HSE06 gives BSi2As in I-42d (+1.5% biaxial strain in the (001) plane) a calculated minimum direct band gap of 0.605 eV, an E(ε) − E(0) of 5.268 meV/atom and a mean in-plane stress σ∥ (positive = tensile) of 3.412 GPa. r2SCAN gives Al2B3N5 in Imm2 (+2% biaxial strain in the (001) plane) a calculated minimum direct band gap of 3.716 eV. DD-r2SCANH gives Tl2SCl4IBr in I4mm a calculated minimum direct band gap of 3.099 eV. HSE06 predicts that SnZnS3 in R-3 has a calculated minimum direct band gap of 2.321 eV. HSEsol gives In2Al2P3As in P3m1 a calculated minimum direct band gap of 2.084 eV. HSEsol predicts that ZrSe2 (zirconium diselenide) in R-3m (+0.75% biaxial strain in the (0001) plane) has a calculated minimum direct band gap of 1.813 eV. Measurements on unstrained ZrSe2 (P-3m1) find a smallest direct gap of 1.61 eV. r2SCAN+SOC predicts that KRbSb2S4 in C2 has a calculated minimum direct band gap of 1.901 eV. AM05 predicts that AlSc2YN4 in Pm has a calculated minimum direct band gap of 2.110 eV.